Computed values

[PBEsol] chalcopyrite CdSiAs2 in I-42d: lowest zone-center optical phonon frequency (negative if imaginary) = 43.93 cm^-1
[PET-OMAD-S+D3(BJ) (machine-learned potential)] ε-indium(II) selenide in P-6m2 (remark: without LO-TO splitting): maximum zone-center phonon frequency (no LO-TO splitting) = 229 cm^-1 [experiment: highest zone-centre phonon = 226 cm⁻¹ (Raman scattering)]
[PBE+U] Na2FeAlF7 in Imma: formation energy per atom = -3.2 eV/atom
[r2SCAN] Nb2O5 in P2/m, -1% uniaxial strain along [010]: average volume per atom = 14 Å3/atom [experiment: unstrained Nb2O5 (C2/c): volume = 11.91 Å³/atom (diffraction)]
[HSE06] SbBP2 in P-4m2: theoretical bandgap energy = 0.0 eV
[PBE+D2] ordered Si0.5Ge0.5 in P63/mmc: average DOS within approximately ±0.2 eV of the Fermi level = 0.365 states/eV per atom
[GW (G₀W₀@PBE)] cubic SrTiO3 in Pm-3m: theoretical minimum direct band gap = 3.736 eV [experiment: smallest direct gap = 3.77 eV (cubic perovskite, single crystal, 300 K, spectroscopic ellipsometry)]
[r2SCAN+D3(BJ)] SnSiO4 in Cmmm, +2.4% biaxial strain in the (001) plane: average volume per atom = 10 Å3/atom
[SevenNet-0 (machine-learned potential)] Hf2V in P-6m2: bulk modulus K = 106 GPa
[PBE+D3(BJ)] SnSSe in Cm, -1% biaxial strain in the (001) plane (remark: doubtful: the k-points may have missed a band edge, or a crossing of bands): conduction-band effective mass = 0.31 m0
[r2SCAN] rock-salt silver monochloride: low-frequency dielectric constant = 11 [experiment: static permittivity = 12.3 (cerargyrite)]
[PBE+U] Li3Fe2NiO6 in C2/m: largest local spin magnetic moment μ_spin = 4.230 μ_B
[PET-OMAD-S (machine-learned potential)] paraelectric lithium metaniobate in R-3c, +3% biaxial strain in the (0001) plane: ΔE vs. the undeformed cell = 14.19 meV atom⁻¹, average in-plane stress (σxx + σyy)/2 (tensile > 0) = 6.793 GPa
[LDA] ordered In0.5Ga0.5Se in P-3m1: theoretical bandgap energy = 0.2 eV
[r2SCAN+rVV10] Cs2PtC2 in P-3m1 (remark: doubtful): hole conductivity effective mass (directional harmonic mean) = 0.369 m0
[PBEsol] α-aluminium trifluoride: average volume per atom = 11 Å3/atom [experiment: volume = 10.92 Å³/atom (diffraction)]
[PET-OMAD-S (machine-learned potential)] HfO2 in Pca21, -1.2% biaxial strain in the (001) plane: ΔE vs. the undeformed cell = 4.779 meV atom⁻¹, average in-plane stress (σxx + σyy)/2 (tensile > 0) = -5.929 GPa
[PBEsol] Cs2ZnSeSO6 in R-3m, R-3m order with 0% unlike pairs: mass density = 4.840 g/cm³, mean nearest-neighbour distance = 1.949 angstrom, lattice parameter along the a axis = 5.522 angstrom, lattice parameter c = 41.96 angstrom
[PBEsol] AlAg in C2/m, -0.5% biaxial strain in the (100) plane: average DOS within approximately ±0.2 eV of the Fermi level = 0.368 states/eV per atom, Fermi velocity averaged over the Fermi surface = 9.311 10⁵ m/s
[PET-OMat-S+D3(BJ) (machine-learned potential)] In3GaTeSe3 in P3m1, +2.4% biaxial strain in the (0001) plane, other dimensions held: ΔE vs. the undeformed cell = 8.795 meV atom⁻¹, average in-plane stress (σxx + σyy)/2 (tensile > 0) = 1.889 GPa
[LDA] ZrW2MoS8 in P-6m2 (remark: doubtful: it includes the strain energy of another functional's geometry): formation energy per atom = -1.2 eV/atom
[PBEsol] Pb4SnSe5 in R-3m, -0.5% biaxial strain in the (0001) plane: ΔE vs. the undeformed cell = 0.342 meV atom⁻¹, average in-plane stress (σxx + σyy)/2 (tensile > 0) = -0.374 GPa
[revPBE+D3(BJ)-ATM] layered hexagonal scandium(III) nitride (remark: doubtful): orientationally averaged electronic relative permittivity εr,∞ = 7.832, n∞ (orientational average) = 2.799 [experiment: ScN (Fm-3m): electronic permittivity = 8.3 (film, spectroscopic ellipsometry), refractive index = 2.46]
[MACE-MPA-0 (machine-learned potential)] Cs2WI6 in Fm-3m (remark: without LO-TO splitting): maximum zone-center phonon frequency (no LO-TO splitting) = 140 cm^-1